Computed values

Within GGA-PBEsol, TaRu5Si4 (space group P4/mmm) (remark: doubtful) is found to have a near-Fermi-level density of states (DOS, window half-width ≈ 0.2 eV) of 0.332 states/eV per atom.

Measurements on unstrained Co (P63/mmc) find an ordered moment of 1.71 μB (powder, for Co). α-cobalt metal (space group P6_3/mmc, No. 194) (+3% shear strain between [1-100] and [0001]) was studied in AM05, where its near-Fermi-level density of states (DOS, window half-width ≈ 0.2 eV) equals 0.833 states/eV per atom, its Fermi-surface average of vF equals 3.515 10⁵ m/s, its degree of spin polarisation around EF equals -63.14 %, its largest atomic spin magnetic moment equals 1.681 Bohr magnetons, its E_strained − E_unstrained equals 3.373 meV/atom and its shearing stress equals 3.413 GPa.

Within r2SCAN meta-GGA, Mo2VC (space group P63/mmc) (on the lattice of Ti2VC) is found to have a near-Fermi-level density of states (DOS, window half-width ≈ 0.2 eV) of 0.578 states/eV per atom, a degree of spin polarisation around EF of 22.06 % and a largest atomic spin magnetic moment of 1.322 Bohr magnetons.

Within WC, CuAgRhTa (space group F-43m, No. 216) is found to have a near-Fermi-level density of states (DOS, window half-width ≈ 0.2 eV) of 0.959 states/eV per atom and a Fermi-surface average of vF of 2.654 10⁵ m/s.

ZnPt4MgSb (space group P4/mmm, No. 123) was studied in GGA-PBEsol, where its near-Fermi-level density of states (DOS, window half-width ≈ 0.2 eV) equals 0.291 states/eV per atom, its shear modulus (VRH average) equals 60.71 GPa, its Young's modulus (Voigt–Reuss–Hill average) equals 162.5 GPa, its elastic stiffness coefficient c11 equals 230.0 GPa, its elastic stiffness coefficient c12 equals 152.7 GPa and its elastic stiffness coefficient c13 equals 132.8 GPa.

Mo3HfN4 (space group Pm-3m, No. 221) (on the lattice of HfTi3N4) was studied in GGA-PBEsol, where its near-Fermi-level density of states (DOS, window half-width ≈ 0.2 eV) equals 0.694 states/eV per atom.

Within r²SCAN-L, SnZrSe4 (space group C2/m, No. 12) (on the lattice of ZrTiSe4) is found to have a near-Fermi-level density of states (DOS, window half-width ≈ 0.2 eV) of 0.182 states/eV per atom.

Zn4MoTi (space group P4/mmm, No. 123) was studied in WC, where its near-Fermi-level density of states (DOS, window half-width ≈ 0.2 eV) equals 0.461 states/eV per atom.